Formula & Symmetry & Case & Theory & Volume per atom [A^3/atom] & experiment \\
\hline
MgNbPt$_2$ & P4/mmm, no. 123 & - & PBEsol & 15.6 & - \\
GaAlS2Se & Cm & - & r²SCAN+D3(BJ) & 22.5 & - \\
ZrTaAg & P4/nmm & - & rev-vdW-DF2 & 19.0 & - \\
CuAlSeS & Cc & - & Hartree-Fock & 22.9 & - \\
Y$_3$Zn$_2$In & P4/mmm, no. 123 & - & r2SCAN & 23.9 & - \\
CdGeAsSb & Cc, no. 9 & +1% equibiaxial strain in (100) & PBEsol & 28.2 & - \\
Rb$_3$K$_3$Hg$_3$Te$_2$Se & Imm2, no. 44 & P = 1 GPa & r2SCAN & 34.4 & - \\
In$_2$O$_3$ & P6$_3$/mmc, no. 194 & - & r²SCAN+D3(BJ) & 13.3 & In2O3 (R-3c): volume 12.61 Å³/atom (diffraction) \\
CaMg$_5$As$_4$ & P$\bar{3}$m1, no. 164 & - & PBEsol & 22.0 & - \\
Ga2S2Te & I41md & - & LDA & 24.3 & - \\
NbPdCu$_4$ & F$\bar{4}$3m, no. 216 & - & r2SCAN & 12.9 & - \\
Sc$_2$SbAsO$_6$ & R3m, no. 160 & -1.6% equibiaxial strain in (10$\bar{1}$0) & PBEsol & 14.2 & - \\